At the DFT (PBEsol) level, orthorhombic ordered Zr0.5Ti0.5Ge in Pmma, No. 51 shows a maximum distance from Ti to its first-shell neighbors of 3.115 Å.
At the SevenNet-0 (machine-learned potential) level, scheelite cerium(IV) germanate shows a lowest zone-center optical phonon frequency (negative if imaginary) of 117.3 cm⁻¹.
At the DFT (PBEsol) level, rhombohedral PtMnO3 in R3c, No. 161 shows a maximum atom-resolved spin moment of 3.833 μ_B.
According to PET-OMat-S (machine-learned potential), trigonal ordered Zn0.5Hg0.5S in P3m1, No. 156 (in the CdHgS2 lattice) has a C44 of 19.76 GPa, a ν_VRH of 0.239, an aggregate compressional wave velocity VP of 3.321 km s⁻¹, an aggregate shear-wave velocity VS of 1.945 km s⁻¹ and a θD from elastic constants of 215.1 K.
According to DFT (PBE), orthorhombic TaHfZr2Ge4 in Pmmm, No. 47 (+0.5% (010) biaxial strain) has a unit-cell parameter a of 3.915 Å, a unit-cell parameter b of 4.954 Å, a c-axis lattice parameter of 7.720 Å, a theoretical density of 9.231 g cm⁻³, a mean nearest-neighbour (NN) spacing of 2.739 Å and a shortest bond length from Zr to its first coordination sphere of 2.740 Å.
At the GLLB-SC level, monoclinic BaSeTe in Cc, No. 9 (remark: doubtful) shows a direction-averaged hole mass mh (harmonic mean) of 1.205 m_e.
According to MACE-MPA-0 (machine-learned potential), FeGe2SeTe2 in P3m1 (remark: not the ground state) has an incompressibility of 41 GPa.
According to SevenNet-0 (machine-learned potential), rhombohedral Zn3Mg4O7 in R-3m, No. 166 (uniaxial [1-100] strain of -1.5%) has an E_strained − E_unstrained of 1.418 meV atom⁻¹ and a stress along the uniaxial loading direction (positive for tension) of -3.097 GPa.
According to PET-OMat-S (machine-learned potential), Nb3W3C5 in Cm has a volume per atom of 11.8 Å3/atom.
Experimentally, Sc2O3 (Ia-3) has a shear modulus of 90.52 GPa (sonic resonance). Experimentally, Sc2O3 (cubic, Ia-3) has a Young's modulus of 200 GPa. At the PET-OMat-S+D3(BJ) (machine-learned potential) level, trigonal scandium(III) oxide (Sc2O3) in P-3m1, No. 164 shows a VRH shear modulus G of 38.64 GPa, an E_Hill of 108.1 GPa, a C11 of 290.3 GPa, a C12 of 167.3 GPa, a C13 of 129.3 GPa and a C33 of 207.7 GPa.
According to GFN1-xTB (tight binding), gallium(III) arsenide (GaAs) (ε = +4.5% along [110], all other strain components zero) has an E_strained − E_unstrained of 13.74 meV atom⁻¹ and a stress along the uniaxial loading direction (positive for tension) of 3.864 GPa.
At the PBE+U level, CrFeTeO6 in P42nm shows a volume per atom of 11.1 Å3/atom.